Computed values

Calculations on GeS2 (I-42d) with HSE06 yield a theoretical widest gap near the Fermi level of 3.727 eV and a theoretical gap between filled and empty levels of 3.727 eV. As measured, GeS2 (amorphous) has an optical gap of 3.15 eV.
With DD-RSH-CAM, we obtain for Cr_Al (4-fold site) in rhombohedral Al4C3 (1 of 36 replaced) a theoretical widest gap near the Fermi level of 1.629 eV, a theoretical gap between filled and empty levels of 1.629 eV, a net spin moment of the cell of 3 μB and a largest spin moment on one atom of 2.594 μB. Experimentally, undoped Al4C3 (R-3m) has a band gap of 3.0 eV (approximate value).
Calculations on H_i^0 in In3Ga4AlAs8 (Amm2) (32 atoms per supercell) with SCAN+rVV10 yield a theoretical widest gap near the Fermi level of 0.338 eV and a theoretical gap between filled and empty levels of 0.000 eV.
Calculations on Cs3Li2Br5 (Imm2) with PBEsol (remark: doubtful: it relaxed to a cell whose proportions differ from the given one's by over 8%) yield a theoretical widest gap near the Fermi level of 4.300 eV and a theoretical gap between filled and empty levels of 4.300 eV.
Calculations on S_O (site 2 of 2) in K3YB2O6 (Pnnm) (1 of 24 replaced) with DD-RSH-CAM yield a theoretical widest gap near the Fermi level of 6.568 eV and a theoretical gap between filled and empty levels of 6.568 eV.
With HSE06, we obtain for Hg substituting for Al (site 1 of 2) in InAl3P4 (P-4m2) (1 in 12) a theoretical widest gap near the Fermi level of 1.917 eV and a theoretical gap between filled and empty levels of 0.000 eV.
With HSE06, we obtain for V_Cd^0 (site 3 of 3) in Cd3Zn4Te7 (R3m) (42 atoms per supercell) (remark: doubtful: the run may have ended in a false, metastable or unconverged electronic or spin state) a theoretical widest gap near the Fermi level of 1.365 eV.
Calculations on Se_S^0 (site 2 of 2) in a sheet of In8TeS2Se5 (32 atoms per supercell) with r2SCAN yield a theoretical widest gap near the Fermi level of 1.917 eV and a theoretical gap between filled and empty levels of 1.917 eV.
With RS-DDH, we obtain for Sb_Br^0 in CsSrSbBr6 (P312) (27 atoms per supercell) a theoretical widest gap near the Fermi level of 3.251 eV, a theoretical gap between filled and empty levels of 3.251 eV, a net spin moment of the cell of 2 μB and a largest spin moment on one atom of 1.144 μB.
With r2SCAN, we obtain for Lu_Sc (site 3 of 3) in Y2Sc3In2N7 (R3m) (1 of 9 replaced) a theoretical widest gap near the Fermi level of 1.051 eV and a theoretical gap between filled and empty levels of 1.051 eV.
Calculations on S_O (3-fold site) in MgMoO4 (Cmcm) (1 of 24 replaced) with HSE06 yield a theoretical widest gap near the Fermi level of 4.304 eV and a theoretical gap between filled and empty levels of 4.304 eV. Experimentally, undoped MgMoO4 (C2/m) has a band gap of 4.97 eV (single crystal, optical absorption edge).
Calculations on V_O^0 (site 2 of 3) in Sr2AlBiO6 (P2_1/c) (40 atoms per supercell) with r²SCAN+D3(BJ)-ATM yield a theoretical widest gap near the Fermi level of 1.468 eV and a theoretical gap between filled and empty levels of 1.468 eV.
Calculations on As_S (next to 1 Hf and 2 Zr) in HfZr3S4Se4 (P3) (1 of 12 replaced) with HSE06+D3(BJ) yield a theoretical widest gap near the Fermi level of 1.067 eV and a theoretical gap between filled and empty levels of 0.000 eV.
With HSE06, we obtain for S substituting for O (site 2 of 4) in SrBi2O4 (C2/m) (6.25% S) a theoretical widest gap near the Fermi level of 3.347 eV and a theoretical gap between filled and empty levels of 3.347 eV.
With evGW0@r²SCAN, we obtain for Fe_In (site 3 of 5) in In8PAs7 (Amm2) (1 of 16 replaced) (remark: doubtful) a theoretical widest gap near the Fermi level of 0.517 eV and a theoretical gap between filled and empty levels of 0.296 eV.
Calculations on P_Se (site 1 of 6) in CdZn5Se6 (Cm) (1 of 18 replaced) with WC yield a theoretical widest gap near the Fermi level of 1.186 eV and a theoretical gap between filled and empty levels of 0.000 eV. Measurements on undoped CdZn5Se6 (alloy, F-43m) find a band gap of 2.43 eV (295 K, free-exciton photoluminescence).